SnGeO4 in Pnc2; PBE0@PBE; theoretical smallest direct gap 3.963 eV
Na$_{5}$AgF$_{6}$ in P2/m, [100] axis strained uniaxially by +2.4%; DFT (r2SCAN); theoretical smallest direct gap 3.172 eV
CdO in F-43m, +1.5% biaxial strain in the (001) plane, other dimensions held; LAK; theoretical smallest direct gap 0.147 eV; vs experimental value: unstrained CdO (rocksalt, Fm-3m): smallest direct gap = 2.35 eV (direct optical gap)
HfS2, sheet; DFT (LDA); theoretical smallest direct gap 1.899 eV
ordered W$_{0.5}$Mo$_{0.5}$SSe in P$\bar{6}$m2, (0001) in-plane biaxial strain of -3.6%, no out-of-plane cell relaxation; rev-vdW-DF2; theoretical smallest direct gap 1.416 eV; vs experimental value: W0.5Mo0.5SSe (alloy, P63/mmc): optical gap = 1.74 eV (nanostructure, UV-Vis absorbance)
ZrSn3S8 in C2/m, +1% uniaxial strain along [010], other dimensions held; PBE0@PBE; theoretical smallest direct gap 2.129 eV
CsPbClI$_{2}$ in Pmmm; DFT (PBEsol); theoretical smallest direct gap 2.354 eV
open-framework silicon (Si24) in Cmcm, uniaxial strain ∥ [010]: -3.6%, transverse dimensions constant; DFT (PBE); theoretical smallest direct gap 0.422 eV; vs experimental value: unstrained Si (Cmcm): smallest direct gap = 1.51 eV (single crystal, optical absorption)